formula	space group	system	functional	remark	maximum zone-center phonon frequency (no LO-TO splitting) [cm-1]	experiment
AgAlTiSe₄	I4̄	-	PET-OMAD-S (machine-learned potential)	without LO-TO splitting	346	-
Mo₆SnPb	P4/mmm	-	HSE06	without LO-TO splitting	255	-
V₂WMn₂	R3̄m	-	PET-OMat-S (machine-learned potential)	without LO-TO splitting	298	-
delta-VPO₅	-	-	r2SCAN	without LO-TO splitting	1207	-
Pd2Sn	Cmc21	-	PBEsol	without LO-TO splitting	212	-
C₄H₇I₂NS₂	Cc	-	rVV10	without LO-TO splitting	3079	-
Fe₆CoSi₇	P4/mmm	-	PET-OMat-S (machine-learned potential)	without LO-TO splitting	497	-
Mg₅Ni₆Al	Immm	-	MACE-MPA-0 (machine-learned potential)	without LO-TO splitting	303	-
Cr₅Cu	P4/mmm	-	PBEsol	without LO-TO splitting	339	-
Zr₄Fe₂IrRh	P4/mmm	-	PET-OMat-S (machine-learned potential)	without LO-TO splitting	243	-
LiSc₂RuO₆	C2/m	-	SevenNet-l3i5 (machine-learned potential)	without LO-TO splitting	673	-
CaCuZnGe₂	I4̄m2	-	HSE12	without LO-TO splitting	261	-
C₂H₃P	Cmc2₁	at 4.5 GPa	rVV10	without LO-TO splitting	2955	-
TaNi	Pm3̄m	-	SG4	without LO-TO splitting	145	-
C₅FeO₅	C2/c	at 4.5 GPa	r²SCAN+D3(BJ)	without LO-TO splitting	2183	C5FeO5 (C2/c) at ambient pressure: highest zone-centre phonon 2116 cm⁻¹ (120 K, Raman spectroscopy)
CoZr4N5	I4/m	-	PET-OMat-S (machine-learned potential)	not the ground state; without LO-TO splitting	515	-